| crystal | symmetry | case | theory | result | lab value |
|---|---|---|---|---|---|
| VAlTe<sub>2</sub>O<sub>8</sub> | #14 | - | HSEsol | lattice constant a 7.886 Å; lattice constant b 4.793 Å; lattice constant c 17.469 Å; cell angle β 112.82 degrees | a = 7.935 Å (298 K, X-ray diffraction, on the paper's own axes) |
| samarium scandium oxide | #62 | - | r2SCAN | bulk modulus 177 GPa | - |
| V<sub>2</sub>Ba<sub>2</sub>Te<sub>2</sub>O<sub>11</sub> | #11 | - | r2SCAN0 | formation energy -2.34 eV/atom | - |
| tetragonal scheelite BiVO4 | I41/a | on the r2SCAN+rVV10 structure | r2SCAN | electronic permittivity 6.51 | - |
| TmAu3 | Pmmn | - | PBE+D3 | formation energy -0.74 eV/atom | - |
| ZrSeS | #156 | r2SCAN+rVV10 optimized structure | G₀W₀@r2SCAN | calculated band gap 1.60 eV | ZrSeS (P-3m1): band gap = 1.46 eV (single crystal, n-type, approximate) |
| VCl3 | R-3 | - | r2SCAN+D3 | volume 23.1 Å³/atom | volume = 22.62 Å³/atom (diffraction) |
| La4Ni3O10 | Cmce | - | PBEsol | volume 11.7 Å³/atom | volume = 12.16 Å³/atom (diffraction) |
| tetragonal yttrium(III) phosphate | - | - | PBE0 | lattice constant a 6.910 Å; lattice constant c 6.008 Å | a = 6.882, c = 6.018 Å (diffraction) |
| rocksalt potassium bromide | - | - | RPBE | electronic permittivity 2.34 | electronic permittivity = 2.3 (square of refractive index) |
| bcc wolfram | - | - | HSE06 | isotropic shear modulus 181 GPa; isotropic Young's modulus 460 GPa; isotropic Poisson's ratio 0.272; elastic constant C11 596 GPa; elastic constant C12 206 GPa; elastic constant C13 206 GPa | shear modulus = 161 GPa (bcc), Young's modulus = 410 GPa (wire), Poisson's ratio = 0.284 (bcc, 293 K), C11 = 501 GPa (bcc, single crystal, 298 K), C12 = 198 GPa (bcc) |
| LiCa3OsO6 | R-3c | - | rVV10 | spin moment of Os 1.26 μB | ordered moment = 2.2 μB (for Os, neutron powder diffraction) |
| stephanite (Ag<sub>5</sub>SbS<sub>4</sub>) | - | - | rVV10 | formation energy -0.12 eV/atom | - |
| tetragonal thallium monoselenide | - | - | PBE | formation energy -0.27 eV/atom | formation enthalpy = -14.65 kcal/mol (298 K) |
| FeAl2O4 | Fd-3m | - | PBEsol | elastic constant C33 262 GPa; elastic constant C44 105 GPa; elastic constant C66 105 GPa | C44 = 133.5 GPa (hercynite, spinel, single crystal, 298 K) |
| orthorhombic copper cadmium germanium sulfide | - | based on the r2SCAN crystal structure | mTASK | calculated least direct gap 1.49 eV | band gap = 2.05 eV (orthorhombic wurtzite-like, quoted from earlier experiment) |